Calculated properties

[the RPA on formation and cohesion (on r2SCAN's orbitals)] Ba2SrO3 (space group P-3m1): formation energy by the RPA = -2.86 eV per atom, cohesive energy by the RPA = 4.94 eV per atom
[r2SCAN] V (space group Im-3m), spin polarization neglected: volume = 13.3 Å³/atom; vs lab value: V (Im-3m): volume 13.86 Å³/atom (diffraction)
[HSE06] Ag3Hg2In3Te8 (space group P-4): calculated band gap = 0.69 eV
[r2SCAN] eta-carbide Ti3NiAl2C: formation energy = -0.75 eV/atom